Calculated properties

- actinium nickel iron oxide (Ac2NiFeO6) [Fm-3m, No. 225]: r2SCAN+U atomic volume 12 Å³/atom
- potassium copper selenide (KCu2Se2) [I4/mmm, No. 139]: rev-vdW-DF2 atomic volume 21 Å³/atom; vs measured: KCu2Se2 (Fmmm): volume = 21.91 Å³/atom (diffraction)
- BaNi2O2 [I41/amd]: r2SCAN meta-GGA atomic volume 16 Å³/atom
- NaFeO2 [Pna21]: r2SCAN meta-GGA atomic volume 13 Å³/atom; vs measured: volume = 13.60 Å³/atom (diffraction)
- PrMgAl [P-62m]: DFT (PBE) atomic volume 26 Å³/atom
- MnCoB2 [P21/m]: r2SCAN meta-GGA atomic volume 8 Å³/atom
- lithium cobalt oxide (Li3Co2O6) [Fdd2, No. 43]: r2SCAN+U atomic volume 9 Å³/atom
- TaNi4P2 [P42/mnm]: r2SCAN meta-GGA atomic volume 12 Å³/atom
- S3Cl [C2/m, No. 12]: r2SCAN+D4 atomic volume 27 Å³/atom
- rubidium niobium technetium telluride (Rb2Nb3Tc3Te6) [P-6, No. 174]: r2SCAN meta-GGA atomic volume 29 Å³/atom
- CsAg [P-43m]: DFT (PBE) atomic volume 51 Å³/atom
- Pt3BrCl5 [C2/m, No. 12]: r2SCAN+rVV10 atomic volume 24 Å³/atom
- A15 V3Pt: DFT (PBE) atomic volume 14 Å³/atom; vs measured: volume = 13.95 Å³/atom (diffraction)
- intermetallic LuWOs2 [Pm-3m, No. 221]: r2SCAN meta-GGA atomic volume 17 Å³/atom
- hafnium zirconium sulfide (Hf2ZrS) [R3m, No. 160]: r2SCAN meta-GGA atomic volume 20 Å³/atom
- lanthanum copper indium selenide (La2CuInSe5) [Cmc21, No. 36]: r2SCAN+rVV10 atomic volume 24 Å³/atom; vs measured: La2CuInSe5 (Pnma): volume = 24.26 Å³/atom (295 K, diffraction)